Relaxed structures from a DFT study of Ir on Ba's site in BaTiO3 (R3m)

They can include metastable forms and reference structures, such as a clean host or a free molecule. Learned potentials proposed many of the starting structures, and made any amorphous part.

A periodic cell (Ba11IrO36Ti12, charge +3), relaxed in HSE06 with forces of up to 0.14 eV/Å left:
60
Lattice="-5.6797 6.5584 -4.6628 2.8399 8.198 4.6628 5.6797 6.5584 -4.6628" pbc="T T T"
Ir 0.668 13.165 -8.409
O -0.941 12.439 -7.453
Ba 0.007 9.883 -6.998
O 0.142 14.605 -7.014
O 1.522 12.376 -6.885
O -2.879 9.762 -6.743
Ti -2.755 8.199 -5.808
Ti 0.033 13.165 -5.539
O 4.063 9.017 -4.685
O 1.286 9.059 -4.601
Ba -2.822 11.509 -4.599
O -0.046 11.472 -4.626
Ba 2.902 11.491 -4.627
O 4.18 13.934 -4.588
Ba 0.021 16.426 -4.605
O -4.647 8.354 -4.539
O -1.504 9.052 -4.479
O 1.327 13.925 -4.531
O 2.795 16.37 -4.472
O -3.031 6.583 -4.429
Ti 0.067 9.78 -3.576
Ti 2.988 14.857 -3.502
Ti -2.614 4.867 -3.361
Ti 5.695 9.918 -3.39
Ba 5.664 13.15 -2.406
O -1.413 15.515 -2.415
O 5.613 18.057 -2.36
Ba 0.09 3.255 -2.274
O -1.356 5.66 -2.318
O 1.516 5.798 -2.27
O 0.015 8.187 -2.287
Ba 2.943 8.17 -2.348
O 1.452 10.646 -2.279
O 4.294 10.58 -2.283
O 4.207 15.54 -2.302
Ba -2.745 8.31 -2.172
O 2.844 12.991 -2.211
Ba -0.021 13.151 -2.211
O 1.34 15.556 -2.098
O -1.504 10.865 -2.008
Ti 2.786 11.472 -1.253
Ti 0.208 6.637 -1.247
Ti -2.859 11.779 -1.19
Ti 5.864 16.354 -1.17
O 4.232 7.319 -0.052
O 5.585 14.74 -0.05
O 0.075 4.697 0.034
O 1.329 7.333 -0.018
Ba 0.029 9.823 0.005
O 6.913 12.206 -0.031
O 1.339 12.296 0.031
Ba 2.868 14.753 -0.005
O 2.833 9.77 0.063
O 4.261 12.32 0.109
O -1.808 12.905 0.153
Ti 5.682 13.178 0.902
Ti 2.905 8.344 1.253
O 1.401 4.035 2.281
O 2.729 6.558 2.287
O 1.399 9.067 2.32

A periodic cell (Ba11IrO36Ti12, charge +2, net moment 1 μB), relaxed in HSE06 with forces of up to 0.18 eV/Å left:
60
Lattice="-5.6797 6.5584 -4.6628 2.8399 8.198 4.6628 5.6797 6.5584 -4.6628" pbc="T T T"
Ir 0.52 12.832 -8.382
O -1.161 12.25 -7.333
O 0.176 14.493 -7.294
O 2.833 9.832 -6.971
O -2.784 9.835 -6.949
Ba 0.042 9.78 -6.911
O 1.44 12.245 -6.807
Ti 3.069 8.123 -5.772
Ti -2.745 8.332 -5.797
Ti 0.046 13.096 -5.512
O 4.211 9.021 -4.679
Ba 0.053 6.559 -4.643
O -1.505 9.003 -4.578
Ba -2.788 11.505 -4.641
O -0.056 11.507 -4.572
Ba 2.916 11.476 -4.587
O 1.333 13.924 -4.572
O 4.169 13.97 -4.576
Ba 0.032 16.403 -4.624
O 1.357 9.065 -4.545
O 2.77 16.357 -4.476
O -3.335 6.666 -4.417
Ti 5.854 9.86 -3.62
Ti 2.983 14.84 -3.478
Ti 0.173 9.772 -3.405
Ti -2.672 4.841 -3.324
Ba 5.686 13.13 -2.379
Ba 0.089 3.31 -2.329
O -1.438 5.727 -2.336
O -0.013 8.217 -2.29
Ba 2.976 8.163 -2.335
O 1.39 10.631 -2.282
O 7.057 10.61 -2.348
O 4.221 15.539 -2.283
O 1.44 5.797 -2.246
Ba -2.769 8.264 -2.23
O 4.208 10.619 -2.223
O 2.821 13.018 -2.232
Ba -0.017 13.176 -2.168
O -1.498 10.777 -2.076
O 1.302 15.541 -2.095
Ti -2.864 11.651 -1.253
Ti 0.188 6.581 -1.162
Ti 2.956 11.494 -1.226
O 1.396 2.646 -0.056
O 4.253 7.374 -0.072
O 6.894 12.225 -0.091
O -0.041 4.916 0.036
O 1.336 7.36 -0.013
Ba 0.027 9.846 0.031
O 5.632 14.753 0.001
O 2.791 9.792 0.082
O 4.209 12.302 0.066
O 1.252 12.373 0.053
O -1.813 12.642 0.174
Ti 5.793 13.11 0.976
Ti 2.904 8.348 1.255
O 2.782 6.52 2.29
O 4.21 9.008 2.264
O 1.391 9.031 2.355

A periodic cell (Ba11IrO36Ti12, charge +1), relaxed in HSE06 with forces of up to 0.13 eV/Å left:
60
Lattice="-5.6797 6.5584 -4.6628 2.8399 8.198 4.6628 5.6797 6.5584 -4.6628" pbc="T T T"
Ba 0.035 9.842 -6.973
O 2.899 9.773 -6.867
O -1.441 12.29 -6.9
O 1.375 12.293 -6.856
O -0.021 14.754 -6.853
O -2.834 9.811 -6.844
Ti -0.031 13.114 -6.037
Ti -2.675 8.281 -5.872
Ba 2.831 11.508 -4.678
Ba 0.021 16.407 -4.67
O -1.535 8.952 -4.554
O 1.338 9.007 -4.575
O -0.044 11.389 -4.569
O 4.229 13.939 -4.553
O 2.846 16.362 -4.568
O 2.778 6.505 -4.532
O 4.111 9.106 -4.458
O 1.468 13.97 -4.543
Ti 5.54 9.75 -3.63
Ti 2.847 14.733 -3.629
Ti 0.11 9.909 -3.514
Ba -2.899 8.188 -2.371
Ba 0.036 13.115 -2.358
O -1.342 15.616 -2.377
O -1.429 5.817 -2.274
Ba 2.805 8.175 -2.317
O 1.403 10.646 -2.301
Ba 5.747 13.119 -2.301
O 1.349 5.776 -2.186
O -0.023 8.174 -2.206
O -4.135 10.747 -2.235
O -1.452 10.736 -2.219
O 4.23 10.671 -2.206
O 2.859 13.073 -2.227
O 1.447 15.602 -2.195
O 4.442 15.58 -2.226
O -2.7 13.314 -1.935
Ti -0.054 6.565 -1.299
Ti -2.799 11.455 -1.19
Ti 2.951 11.529 -1.221
Ti 5.713 16.399 -1.197
Ir -2.318 15.053 -0.816
O 1.124 2.169 -0.045
Ba 2.824 4.921 -0.002
Ba 0.012 9.828 -0.017
O -0.399 14.661 -0.05
Ba 2.885 14.743 0.004
O -0.01 4.783 0.109
O 4.19 7.352 0.085
O 2.78 9.796 0.086
O 4.229 12.275 0.069
O 7.022 12.265 0.123
O 1.317 12.387 0.084
O 1.437 7.381 0.21
O -1.386 12.139 0.199
Ti 2.862 8.198 1.023
Ti -0.106 13.058 1.043
Ti 5.791 13.169 1.063
Ba 2.847 11.524 2.293
O 1.659 9.036 2.74

A periodic cell (Ba11IrO36Ti12, net moment 1 μB), relaxed in HSE06 with forces of up to 0.20 eV/Å left:
60
Lattice="-5.6797 6.5584 -4.6628 2.8399 8.198 4.6628 5.6797 6.5584 -4.6628" pbc="T T T"
O 1.448 12.298 -6.855
O 2.852 9.775 -6.847
O -2.845 9.89 -6.825
Ba -0.05 9.871 -6.825
O 0.004 14.798 -6.845
O 1.508 17.371 -6.753
O -1.413 12.338 -6.713
Ti 2.711 8.267 -5.798
Ti -0.123 13.111 -5.809
Ti -3.072 8.206 -5.687
Ba -0.051 6.575 -4.58
O 1.486 8.94 -4.589
Ba 2.746 11.477 -4.571
O 3.064 6.505 -4.535
O -2.81 6.577 -4.543
O -4.232 9.075 -4.533
O -1.381 9.069 -4.486
O 4.262 9.084 -4.522
O 0.029 11.486 -4.513
O -1.397 13.991 -4.533
O 1.468 14.011 -4.508
O 2.866 16.408 -4.504
O 1.555 18.86 -4.333
Ti -3.06 5.059 -3.473
Ti 5.499 9.682 -3.436
Ti -0.177 9.864 -3.368
Ti 2.666 14.877 -3.437
Ti 2.682 4.849 -3.32
Ba 5.384 12.975 -2.475
O 1.459 5.763 -2.288
Ba 2.776 8.186 -2.278
O 4.288 10.605 -2.266
Ba -0.032 13.171 -2.252
Ba -0.093 3.273 -2.214
O -1.406 5.772 -2.244
Ba -2.927 8.242 -2.22
O 0.014 8.211 -2.234
O -1.378 10.664 -2.218
O 1.452 10.66 -2.179
O 2.806 13.064 -2.197
O -2.695 13.197 -2.156
O 4.343 15.543 -2.193
O 1.49 15.588 -2.23
O -1.302 15.681 -2.226
Ti -0.191 6.537 -1.13
Ti 2.65 11.527 -1.115
Ti -2.945 11.577 -1.016
Ir 7.477 14.003 -0.794
O 0.003 4.962 0.016
O -1.403 7.374 0.008
Ba 2.751 4.951 0.136
Ba -0.054 9.837 0.094
O 2.85 9.834 0.143
Ba 5.622 9.879 0.072
O 1.47 12.277 0.079
O 1.495 7.437 0.179
O -1.316 12.282 0.161
O 4.356 12.331 0.154
Ti 2.798 8.263 1.123
O 1.584 9.012 2.545

A periodic cell (Ba11IrO36Ti12, charge -1), relaxed in HSE06 with forces of up to 0.26 eV/Å left:
60
Lattice="-5.6797 6.5584 -4.6628 2.8399 8.198 4.6628 5.6797 6.5584 -4.6628" pbc="T T T"
O 1.461 12.288 -6.853
O 2.857 9.756 -6.834
O -2.839 9.868 -6.808
Ba -0.046 9.884 -6.834
O 0.011 14.794 -6.849
O 1.502 17.355 -6.778
O -1.411 12.332 -6.707
Ti 2.715 8.254 -5.772
Ti -0.141 13.121 -5.771
Ti -3.048 8.251 -5.722
Ba -0.046 6.585 -4.585
O 1.483 8.954 -4.584
Ba 2.756 11.478 -4.572
O -1.368 13.982 -4.554
O 3.001 6.548 -4.456
O -2.797 6.566 -4.536
O -4.231 9.08 -4.537
O -1.375 9.063 -4.492
O 4.273 9.08 -4.516
O 0.039 11.487 -4.515
O 1.474 14.005 -4.502
O 2.855 16.4 -4.482
O 1.515 18.856 -4.331
Ti -3.063 5.074 -3.478
Ti 2.71 4.924 -3.381
Ti 5.523 9.673 -3.426
Ti -0.17 9.87 -3.366
Ti 2.685 14.889 -3.445
Ba 5.374 12.954 -2.488
O -1.404 5.767 -2.251
O 1.448 5.758 -2.274
O 4.28 10.587 -2.261
Ba -0.082 3.277 -2.221
O 0.016 8.203 -2.234
Ba 2.774 8.19 -2.248
Ba -2.934 8.254 -2.227
O 1.449 10.65 -2.172
O -1.366 10.655 -2.23
O 2.794 13.044 -2.177
O -2.627 13.182 -2.212
Ba -0.025 13.18 -2.241
O 4.339 15.537 -2.187
O 1.488 15.585 -2.223
O -1.294 15.683 -2.233
Ti -0.182 6.533 -1.143
Ti 2.66 11.511 -1.102
Ti -2.958 11.662 -1.047
Ir 7.405 13.947 -0.869
O -0.004 4.96 -0.002
O -1.405 7.384 0.001
Ba 2.748 4.947 0.13
Ba -0.061 9.844 0.099
Ba 5.622 9.894 0.068
O 1.468 12.268 0.085
O 1.501 7.433 0.187
O 2.85 9.822 0.163
O -1.324 12.269 0.162
O 4.346 12.338 0.157
Ti 2.776 8.245 1.191
O 1.564 9.016 2.532

A periodic cell (Ba11IrO36Ti12, charge +3, net moment 2 μB), relaxed in HSE06 with forces of up to 0.10 eV/Å left:
60
Lattice="-5.6797 6.5584 -4.6628 2.8399 8.198 4.6628 5.6797 6.5584 -4.6628" pbc="T T T"
Ba 0.009 9.857 -6.97
O -2.83 9.848 -6.895
O 2.905 9.804 -6.896
O 1.379 12.277 -6.864
O 0.002 14.749 -6.887
Ti -0.013 13.129 -6.066
Ti -2.657 8.357 -5.906
Ti 2.69 8.233 -5.707
Ba 2.814 11.525 -4.657
Ba 0.05 16.418 -4.698
Ba -0.004 6.542 -4.643
O 2.757 6.543 -4.552
O -1.58 8.945 -4.568
O 1.363 8.974 -4.632
O -0.048 11.362 -4.562
O -1.446 13.898 -4.624
O 4.225 13.949 -4.556
O 1.475 13.975 -4.555
O 2.843 16.381 -4.595
O 4.091 9.136 -4.45
Ti 5.489 9.789 -3.612
Ti 2.849 14.705 -3.63
Ti 0.052 9.964 -3.427
Ba 0.008 3.367 -2.366
Ba -2.9 8.167 -2.373
O -1.36 15.612 -2.372
O 4.235 5.743 -2.269
O -1.437 5.807 -2.287
Ba 2.789 8.192 -2.313
O 1.383 10.623 -2.329
Ba 0.084 13.094 -2.35
Ba 5.755 13.12 -2.298
O 1.345 5.778 -2.198
O -0.023 8.164 -2.221
O -1.417 10.707 -2.238
O 4.25 10.674 -2.212
O -4.105 10.764 -2.227
O 2.864 13.085 -2.239
O 1.413 15.605 -2.202
O 4.452 15.6 -2.23
O -2.608 13.369 -1.927
Ti -0.061 6.555 -1.317
Ti 2.993 11.564 -1.188
Ti -2.786 11.383 -1.141
Ir -2.293 15.055 -0.849
O 1.087 2.138 -0.123
O -0.606 14.624 -0.091
Ba 2.815 4.925 0
Ba 0.029 9.779 0.003
O 4.217 12.278 0.035
O -0.004 4.787 0.106
O 2.802 9.785 0.109
O 7.039 12.314 0.096
O 1.319 12.381 0.078
O 1.462 7.37 0.23
O -1.38 12.098 0.204
Ti 2.922 8.155 0.948
Ti 5.835 13.207 1.074
Ti -0.086 12.887 1.156
O 1.792 9.019 2.97

A periodic cell (Ba11IrO36Ti12, charge +5, net moment 2 μB), relaxed in HSE06 with forces of up to 0.12 eV/Å left:
60
Lattice="-5.6797 6.5584 -4.6628 2.8399 8.198 4.6628 5.6797 6.5584 -4.6628" pbc="T T T"
O 0.24 14.423 -7.489
Ba 0.034 9.785 -6.921
O 2.887 9.786 -6.927
O 1.431 12.066 -6.808
O 1.415 17.199 -6.843
Ti -2.665 8.379 -5.854
Ti 0.112 12.917 -5.669
O 4.569 8.597 -4.804
O -1.436 8.96 -4.685
O 1.335 13.869 -4.738
Ba -0.035 6.587 -4.642
Ir -5.17 7.347 -4.627
O -4.191 9.091 -4.629
Ba -2.797 11.499 -4.63
O -0.016 11.456 -4.585
Ba 2.903 11.459 -4.566
O -1.416 13.96 -4.583
O 4.248 13.96 -4.603
Ba -0.037 16.34 -4.631
O 2.48 20.621 -4.602
O 1.444 9.042 -4.549
O 2.749 16.364 -4.532
O -3.363 6.592 -4.432
Ti 2.941 14.856 -3.498
Ti 0.245 9.794 -3.43
Ti 5.788 10.068 -3.403
Ti -3.04 4.755 -3.341
Ti 2.695 5.116 -3.298
O 4.358 10.447 -2.367
O 0.029 17.976 -2.394
Ba -0.033 3.308 -2.327
O 4.14 5.647 -2.292
O 1.382 5.717 -2.275
Ba -2.805 8.181 -2.276
O 0.018 8.152 -2.267
Ba 2.957 8.197 -2.32
O -1.415 10.599 -2.276
O 1.41 10.598 -2.292
O -2.816 12.951 -2.265
O 2.848 13.008 -2.261
Ba 5.669 13.108 -2.285
O 4.151 15.539 -2.297
O -1.398 5.788 -2.24
Ba 0.011 13.15 -2.246
O 1.258 15.495 -2.245
Ti -2.598 11.437 -1.302
Ti -0.133 6.618 -1.206
Ti 5.824 16.193 -1.191
Ti 2.829 11.654 -1.033
O 1.47 7.342 0.044
Ba 0.066 9.817 0.025
O 4.316 12.227 -0.008
O 1.468 12.326 0.027
O 5.541 14.696 0.037
O 0.003 4.891 0.092
O -1.367 12.131 0.109
O 2.857 9.745 0.162
Ti 2.759 8.127 1.026
O 1.207 8.894 2.292
O 3.866 9.035 2.888

A periodic cell (Ba11IrO36Ti12, charge +7, net moment 2 μB), relaxed in DD-RSH-CAM with forces of up to 0.13 eV/Å left:
60
Lattice="-5.6797 6.5584 -4.6628 2.8399 8.198 4.6628 5.6797 6.5584 -4.6628" pbc="T T T"
O 0.105 13.993 -7.833
O 1.373 12.088 -6.871
O 1.452 17.242 -6.944
O -1.464 12.207 -6.753
Ti -0.05 12.728 -5.787
Ti 2.876 8.063 -5.65
O -3.537 6.65 -4.726
Ba 2.788 11.386 -4.66
O 1.397 13.892 -4.708
O 4.192 13.932 -4.677
O 1.753 19.173 -4.733
O -1.385 8.919 -4.604
O 4.541 8.924 -4.59
O 1.439 9.022 -4.551
O -0.045 11.407 -4.58
O -1.382 14.04 -4.553
O 2.777 16.306 -4.636
O 2.827 6.627 -4.469
Ti 2.686 14.505 -3.669
Ti 5.653 10.189 -3.558
Ti -0.002 9.651 -3.529
Ti 2.688 5.104 -3.355
Ba -2.954 8.067 -2.465
Ba -0.023 3.397 -2.409
O 4.351 10.593 -2.389
O 2.819 13.111 -2.381
O -2.738 3.313 -2.312
O -1.408 5.842 -2.347
O 0.011 8.21 -2.281
Ba 2.903 8.206 -2.289
O -1.473 10.633 -2.283
O 1.434 10.683 -2.27
Ba -0.085 13.12 -2.262
Ba 5.623 13.179 -2.285
O 1.356 15.519 -2.294
Ba 2.894 17.862 -2.292
O 0.1 17.995 -2.305
O 1.403 5.784 -2.237
O 4.586 15.616 -2.161
Ti -0.211 6.582 -1.295
Ti 0.136 16.486 -1.32
Ti 2.597 11.52 -1.225
Ti -2.713 11.092 -1.106
O -3.16 13.416 -0.735
Ir 0.362 0.863 -0.373
O 1.351 2.493 -0.077
O 1.434 12.356 -0.069
Ba 2.841 14.694 -0.063
O -0.029 5.024 0.014
Ba 2.81 4.958 0.034
O 2.858 9.942 0.002
Ba 5.654 9.944 -0.021
Ba 0.021 9.72 0.066
O -1.332 12.017 0.094
O 4.494 12.403 0.138
O 1.58 7.488 0.411
Ti 2.964 8.422 0.982
Ti -0.225 12.875 1.231
O 4.174 9.122 2.47
O 1.823 8.98 2.844

A periodic cell (Ba11IrO36Ti12, charge +6, net moment 1 μB), relaxed in DD-RSH-CAM with forces of up to 0.20 eV/Å left:
60
Lattice="-5.6797 6.5584 -4.6628 2.8399 8.198 4.6628 5.6797 6.5584 -4.6628" pbc="T T T"
O 0.199 14.468 -7.286
O 2.872 9.789 -6.952
O 1.468 12.114 -6.853
O 1.436 17.231 -6.797
Ti -2.658 8.421 -5.86
Ti 0.189 12.928 -5.787
Ba -0.047 6.575 -4.655
O 4.645 8.599 -4.684
O -1.442 8.969 -4.69
O 1.407 13.87 -4.692
O -3.496 6.718 -4.574
O 1.451 9.018 -4.584
O -4.215 9.11 -4.597
Ba 2.929 11.431 -4.567
Ba -2.77 11.518 -4.634
O 0.03 11.451 -4.644
O 4.234 13.942 -4.611
O -1.438 13.964 -4.55
Ba -0.048 16.317 -4.618
O 2.791 16.302 -4.53
O 2.404 20.636 -4.502
Ti 2.889 14.768 -3.617
Ti 0.247 9.832 -3.491
Ti 2.688 5.108 -3.275
Ti 5.805 10.095 -3.319
Ba -0.041 3.311 -2.319
O 4.145 5.635 -2.296
O 1.378 5.715 -2.266
O -1.402 5.755 -2.269
O 0.009 8.118 -2.274
Ba -2.789 8.207 -2.296
Ba 2.974 8.208 -2.305
O 4.358 10.51 -2.302
O -1.395 10.614 -2.303
O 1.402 10.578 -2.334
O -2.804 12.96 -2.269
Ba 0.06 13.102 -2.321
Ba 5.681 13.107 -2.302
O 4.193 15.527 -2.264
Ba 2.867 17.985 -2.299
O 2.849 12.996 -2.235
O 1.211 15.521 -2.217
Ti -2.563 11.469 -1.321
Ti 5.636 16.102 -1.26
Ti -0.095 6.63 -1.236
Ti 2.872 11.646 -1.04
O 1.439 7.329 0.031
Ba 0.081 9.783 -0.017
O 4.275 12.237 0.013
O 1.437 12.317 0.048
O 5.571 14.679 0.043
Ir 0.426 0.902 0.131
O 0.003 4.858 0.135
O -1.364 12.154 0.091
O 2.855 9.735 0.199
Ti 2.757 8.098 1.014
Ti -0.091 12.847 1.323
O 1.22 8.929 2.333
O 5.683 11.449 2.266
O 3.854 8.973 2.855

A periodic cell (Ba11IrO36Ti12, charge +5), relaxed in DD-RSH-CAM with forces of up to 0.16 eV/Å left:
60
Lattice="-5.6797 6.5584 -4.6628 2.8399 8.198 4.6628 5.6797 6.5584 -4.6628" pbc="T T T"
O 0.235 14.497 -7.41
O 2.867 9.819 -6.964
Ba 0.033 9.787 -6.915
O 1.439 12.102 -6.828
O 1.423 17.188 -6.826
Ti -2.679 8.338 -5.889
Ti 0.179 12.92 -5.713
O 4.638 8.644 -4.725
O -1.463 8.945 -4.705
O 1.371 13.858 -4.708
Ba -0.047 6.577 -4.632
Ir -5.167 7.375 -4.628
O 1.447 9.021 -4.554
O -4.215 9.077 -4.627
Ba 2.91 11.437 -4.569
Ba -2.791 11.497 -4.624
O 0.004 11.454 -4.615
O 4.241 13.947 -4.581
O -1.43 13.98 -4.555
Ba -0.047 16.324 -4.633
O 2.509 20.729 -4.625
O -3.343 6.694 -4.501
O 2.785 16.326 -4.519
Ti 2.921 14.822 -3.522
Ti 0.237 9.8 -3.439
Ti 5.752 10.028 -3.387
Ti 2.68 5.081 -3.257
O 0.009 17.987 -2.415
Ba -0.049 3.278 -2.308
O 4.121 5.627 -2.312
O 1.374 5.72 -2.255
O 0.019 8.141 -2.262
Ba -2.804 8.173 -2.296
Ba 2.968 8.19 -2.302
O 4.354 10.481 -2.341
O -1.407 10.6 -2.293
O 1.397 10.588 -2.311
Ba 5.676 13.082 -2.302
Ba -0.006 13.156 -2.272
O 1.291 15.512 -2.263
O 4.192 15.53 -2.266
O -1.385 5.785 -2.225
O -2.83 12.936 -2.249
O 2.836 13.006 -2.246
Ti -2.61 11.418 -1.328
Ti -0.125 6.609 -1.204
Ti 5.722 16.114 -1.201
Ti 2.828 11.651 -1.027
Ba 0.058 9.8 0.015
O 4.263 12.231 -0.006
O 1.427 12.336 0.033
O 5.567 14.683 0.029
O 0.005 4.867 0.107
O 1.46 7.35 0.07
O -1.4 12.168 0.103
O 2.833 9.755 0.155
Ti 2.76 8.142 1.034
Ti -0.161 12.909 1.298
O 1.223 8.919 2.328
O 3.969 9.068 2.841

A periodic cell (Ba11IrO36Ti12, charge +4, net moment 1 μB), relaxed in DD-RSH-CAM with forces of up to 0.12 eV/Å left:
60
Lattice="-5.6797 6.5584 -4.6628 2.8399 8.198 4.6628 5.6797 6.5584 -4.6628" pbc="T T T"
O 0.183 14.477 -7.38
O 2.884 9.802 -6.951
Ba 0.045 9.785 -6.916
O 1.436 12.083 -6.837
O 1.403 17.178 -6.819
Ti -2.691 8.33 -5.88
Ti 0.197 12.931 -5.809
O 4.518 8.631 -4.755
O 1.327 13.853 -4.764
O -1.451 8.942 -4.704
O 2.69 6.493 -4.615
Ba -0.043 6.601 -4.636
Ir -5.162 7.355 -4.621
O 1.44 9.044 -4.551
O -4.203 9.079 -4.586
O -0.008 11.439 -4.616
Ba -2.792 11.495 -4.633
Ba 2.923 11.456 -4.597
O 4.24 13.958 -4.583
Ba -0.05 16.323 -4.623
O 2.496 20.643 -4.596
O -3.291 6.564 -4.475
O 2.764 16.359 -4.544
Ti 0.229 9.856 -3.477
Ti 2.957 14.866 -3.5
Ti 5.763 10.024 -3.363
Ti 2.683 5.115 -3.285
O 0.005 17.966 -2.394
Ba -0.031 3.293 -2.302
O 4.11 5.628 -2.295
O 1.382 5.718 -2.253
Ba -2.804 8.152 -2.323
Ba 2.953 8.208 -2.301
O 4.33 10.494 -2.315
O -1.415 10.581 -2.301
O 1.398 10.614 -2.307
Ba 5.68 13.11 -2.289
Ba -0.005 13.166 -2.298
O 1.284 15.507 -2.272
O 4.146 15.529 -2.309
O -1.354 5.795 -2.199
O 0.029 8.146 -2.248
O -2.836 12.908 -2.242
O 2.84 12.995 -2.241
Ti -2.611 11.394 -1.323
Ti -0.108 6.643 -1.205
Ti 2.845 11.64 -1.058
Ti 5.85 16.216 -1.145
Ba 0.079 9.801 0.017
O 4.27 12.23 -0.004
O 1.419 12.35 0.044
O 0.007 4.847 0.14
O 1.457 7.347 0.083
O -1.364 12.112 0.084
O 4.212 7.447 0.151
O 2.823 9.765 0.17
Ti 2.766 8.15 1.05
Ti -0.15 12.921 1.192
O 1.218 8.916 2.332
O 3.993 9.054 2.856

A periodic cell (Ba11IrO36Ti12, charge +3), relaxed in DD-RSH-CAM with forces of up to 0.11 eV/Å left:
60
Lattice="-5.6797 6.5584 -4.6628 2.8399 8.198 4.6628 5.6797 6.5584 -4.6628" pbc="T T T"
Ir 0.672 13.169 -8.392
O -0.931 12.452 -7.446
Ba -0.005 9.877 -7.008
O 0.153 14.587 -7
O 1.526 12.382 -6.891
O -2.893 9.721 -6.699
Ti -2.757 8.18 -5.784
Ti 0.036 13.168 -5.532
O 4.054 8.999 -4.708
O -1.433 13.872 -4.713
O 1.293 9.058 -4.618
Ba -2.826 11.511 -4.592
O -0.039 11.464 -4.624
Ba 2.919 11.487 -4.627
O 4.175 13.936 -4.598
Ba 0.022 16.438 -4.584
O -4.619 8.354 -4.502
O -1.484 9.04 -4.472
O 1.328 13.908 -4.534
O 2.774 16.344 -4.452
O -3.042 6.567 -4.403
Ti 0.084 9.779 -3.603
Ti 2.982 14.843 -3.5
Ti -2.599 4.874 -3.355
Ti 5.705 9.913 -3.372
O 7.06 10.595 -2.375
Ba 5.652 13.148 -2.429
O 5.614 18.066 -2.37
Ba 0.103 3.256 -2.271
O -1.345 5.658 -2.321
O 1.528 5.803 -2.291
O 0.024 8.188 -2.301
Ba 2.95 8.174 -2.349
O 1.455 10.64 -2.281
O 4.29 10.57 -2.285
O 4.203 15.53 -2.313
Ba -2.742 8.335 -2.159
O 2.844 12.974 -2.21
Ba -0.018 13.144 -2.212
O 1.331 15.541 -2.084
O -1.541 10.9 -1.973
Ti 0.211 6.652 -1.275
Ti 2.784 11.455 -1.255
Ti -2.864 11.841 -1.17
Ti 5.859 16.363 -1.193
O 5.588 14.746 -0.076
O 0.077 4.663 0.042
O 1.319 7.325 -0.046
Ba 0.019 9.825 -0.005
O 6.912 12.216 -0.027
O 1.341 12.299 0.035
Ba 2.874 14.749 -0.023
O 2.837 9.776 0.059
O 4.273 12.332 0.107
O -1.826 12.915 0.149
Ti 5.673 13.213 0.881
Ti 2.901 8.352 1.266
O 2.713 6.586 2.273
O 4.254 8.953 2.254
O 1.396 9.076 2.293

A periodic cell (Ba11IrO36Ti12, charge +2, net moment 1 μB), relaxed in DD-RSH-CAM with forces of up to 0.29 eV/Å left:
60
Lattice="-5.6797 6.5584 -4.6628 2.8399 8.198 4.6628 5.6797 6.5584 -4.6628" pbc="T T T"
Ir 0.516 12.825 -8.374
O -1.178 12.236 -7.354
O 0.184 14.457 -7.285
O 2.832 9.833 -6.963
O -2.779 9.828 -6.947
Ba 0.042 9.765 -6.912
O 1.416 12.225 -6.804
Ti -2.74 8.348 -5.794
Ti 0.065 13.093 -5.497
O 4.214 9.009 -4.687
Ba 0.055 6.565 -4.647
O -1.513 9.004 -4.586
Ba -2.789 11.511 -4.64
O -0.055 11.506 -4.569
Ba 2.924 11.474 -4.577
O 1.337 13.914 -4.569
O 4.172 13.965 -4.583
Ba 0.039 16.408 -4.617
O 1.356 9.067 -4.539
O 2.763 16.334 -4.466
O -3.344 6.626 -4.371
Ti 5.869 9.869 -3.62
Ti 2.987 14.83 -3.478
Ti 0.185 9.784 -3.405
Ti -2.662 4.855 -3.306
O 7.045 10.608 -2.368
Ba 5.679 13.133 -2.395
Ba 0.1 3.314 -2.332
O -1.44 5.732 -2.321
O 1.429 5.805 -2.254
O -0.019 8.225 -2.291
Ba 2.982 8.164 -2.342
O 1.384 10.631 -2.28
O 4.216 15.531 -2.29
Ba -2.771 8.287 -2.227
O 4.203 10.625 -2.226
O 2.818 13.014 -2.226
Ba -0.017 13.187 -2.157
O -1.518 10.794 -2.063
O 1.297 15.539 -2.089
Ti 0.187 6.593 -1.171
Ti 2.97 11.49 -1.213
Ti -2.858 11.695 -1.24
Ti 5.923 16.327 -1.12
O 1.405 2.627 -0.056
O 4.27 7.367 -0.078
O 6.885 12.226 -0.109
O -0.029 4.899 0.032
O 1.335 7.359 -0.027
Ba 0.025 9.853 0.032
O 5.635 14.745 -0.018
O 2.797 9.795 0.075
O 4.209 12.299 0.056
O 1.246 12.383 0.079
O -1.839 12.635 0.167
Ti 5.808 13.129 0.968
Ti 2.907 8.349 1.258
O 2.77 6.535 2.277
O 1.395 9.036 2.338
O 4.2 9.007 2.256
